Formula, Symmetry, System, Functional, Remark, Result, measured
Na2LiTaS4, P-42m, -, PET-OMat-S+D3(BJ) (machine-learned potential), -, volume 34.0 Å³ per atom, -
orthorhombic CuInSSe, #24, -, r2SCAN+SOC, -, calculated electronic band gap 0.19 eV, "CuInSSe (alloy, I-42d): band gap 1.2 eV"
hexagonal NbCu, #194, -, r2SCAN+SOC, -, N(E) within ~0.2 eV of EF 0.534 states/eV per atom; average Fermi velocity 2.960 10⁵ m/s, -
cubic Y6Al2O, #225, -, HSEsol, "doubtful: the average over energy may be far from the value at the Fermi level itself, and can even change the other way", N(E) within ~0.2 eV of EF 0.677 states/eV per atom, -
tetragonal YbRu2P2, #139, -, DFT-LDA, -, N(E) within ~0.2 eV of EF 0.298 states/eV per atom, -
tetragonal Be2CuGaSe4, #121, -, PBEsol+D3(BJ), -, Debye characteristic temperature from elastic data 346.6 K, -
SrAg2Au, R3m, -, rMS-RPBEl, -, N(E) within ~0.2 eV of EF 0.342 states/eV per atom; average Fermi velocity 7.772 10⁵ m/s, -
Ag2CrO2, P-3m1, -, HSE, -, heat of formation -1.22 eV per atom, -
hexagonal Ti6PtSn2, #189, -, HSE, -, N(E) within ~0.2 eV of EF 0.609 states/eV per atom, -
Y5Si2O12, C2/m, -, HSE, -, calculated electronic band gap 0.00 eV, -
hexagonal AgScO2, #194, -, r²SCAN, -, "isotropic average of the lattice thermal conductivity tensor at 300 K 25.60 W m-1 K-1; lattice contribution to the thermal conductivity normal to the c axis at 300 K 21.34 W m-1 K-1; lattice contribution to the c-axis thermal conductivity at 300 K 34.13 W m-1 K-1; mean phonon thermal conductivity κph at 300 K, excluding phonon-isotope scattering 25.73 W m-1 K-1", -
rhombohedral CuGaW2O6, #146, biaxially strained by -0.8% in the (0001) plane, r²SCAN, -, out-of-plane strain ε⊥ for the (0001) orientation 0.708 %, -
tetragonal Cs3RbTeHI, #107, -, r2SCAN+D3(BJ), doubtful: it includes the strain energy of another functional's geometry, heat of formation -1.16 eV per atom, -
magnetite (Fe3O4), Fd-3m, at 5 GPa, r2SCAN+rVV10, -, N(E) within ~0.4 eV of EF 0.448 states/eV per atom; spin polarisation in the vicinity of the Fermi level -99.63 %, -
orthorhombic In3AlP3Sb, #25, with the lattice vectors of In3AlAs3Sb, HSE, -, calculated electronic band gap 0.78 eV, -
tetragonal TaFeNiGa, #119, -, GGA-PBEsol, -, net magnetic moment μ 0.35 μ_B/atom, -
orthorhombic LaCo2Si2, #69, -, SevenNet-0 (machine-learned potential), -, volume 16.2 Å³ per atom, LaCo2Si2 (I4/mmm): volume 16.27 Å³/atom (diffraction)
orthorhombic Ru2CuPtO8, #71, "-1.5% equibiaxial strain in (100), other strain components zero", DFT-LDA, -, N(E) within ~0.4 eV of EF 0.625 states/eV per atom, -
tetragonal Cs2PbBr2ClI, #107, -, r²SCAN, -, mass density 4.087 g cm⁻³; avg. NN distance rNN 3.149 Å; a 5.920 Å; lattice parameter c 18.44 Å; average distance between each Br atom and its closest neighbour 2.963 Å; average distance between each Cl atom and its closest neighbour 2.787 Å, -
Mg4SbPN6, Cm, -, r²SCAN, -, static k value 8.9, -
monoclinic Cu2CdSiS2Te2, #5, -, BEEF-vdW, without LO-TO splitting, highest Γ-point phonon frequency 443 1/cm, -
NiRhF6, R-3, -, r2SCAN+SOC, -, net magnetic moment μ 0.37 μ_B/atom, -
rhombohedral RbCoF6, #166, with the lattice vectors of RbIrF6, r2SCAN+rVV10, -, maximum site-projected spin moment 1.462 μB, -
HgPbSSe, P63mc, -, PET-OMat-S (machine-learned potential), -, volume 33.2 Å³ per atom, -